Computed values

Experiment gives YMg (Pm-3m) a C44 of 39 GPa. B2 YMg in Pm-3m was studied in rVV10, where its C33 equals 53.6 GPa, its C44 equals 39.3 GPa and its C66 equals 39.3 GPa.
alpha-GaAgO₂ in R3̄m was studied in BLYP, where its C33 equals 349 GPa, its C44 equals 21.0 GPa and its C66 equals 60.9 GPa.
Within LAK, NaSi3BO8 in P-1 is found to have a C33 of 131 GPa, a C44 of 61.9 GPa and a C66 of 43.1 GPa.
Experimentally, HgSe (F-43m) has a C44 of 23.07 GPa (0 K, 10 MHz ultrasonic pulse-echo). Within PBE+D3, zinc blende HgSe is found to have a C33 of 56.7 GPa, a C44 of 19.8 GPa and a C66 of 19.8 GPa.